DFT results

Experiment gives bulk Li2CO3 (C2/c) an optical gap of 7.5 eV (roughly, between 7.1 and 7.6 eV by the onset's assumed shape, at 295 K, by reflection electron energy loss spectroscopy). PBE0@PBE gives the (001) surface of zabuyelite (Li2CO3) (C2/c) (11.2 Å film) a calculated minimum direct band gap of 7.723 eV. rev-vdW-DF2 gives monoclinic NbWS4 (Cm) a density of states N(E) averaged over approximately E_F ± 0.2 eV of 0.461 states/eV per atom. HSE06@PBE predicts that the (100) tetragonal BaZnAsF surface (P4/nmm) (6.3 Å thin film) has a calculated minimum direct band gap of 1.538 eV. Experiment gives bulk ZrTiO4 (alloy, Pbcn) a band gap of 3.65 eV (diffuse reflectance at room temperature). HSE06+D3(BJ) gives the (100) surface of ZrTiO4 (Pmn21) (7.8 Å film) a calculated minimum direct band gap of 5.523 eV. SevenNet-l3i5 (machine-learned potential) gives tetragonal TiVO4 (I-4m2) (remark: without LO-TO splitting) a highest optical phonon frequency at Γ of 489 1/cm. Experimentally, BaCdO2 (Pnma) has a volume of 16.86 Å³/atom (diffraction). MACE-MPA-0 (machine-learned potential) gives tetragonal BaCdO2 (P4/mmm) an atomic volume of 18.0 Å^3/atom. PBEsol predicts that the (010) orthorhombic ordered Zr0.5Ti0.5N surface (Pmmn) (6.7 Å thin film) has a vacuum work function of 2.71 eV. PBEsol predicts that the (100) orthorhombic TiNiGeV surface (Pmn21) (8.4 Å thin film) (remark: doubtful) has a magnetic moment of 0.09 μ_B/atom.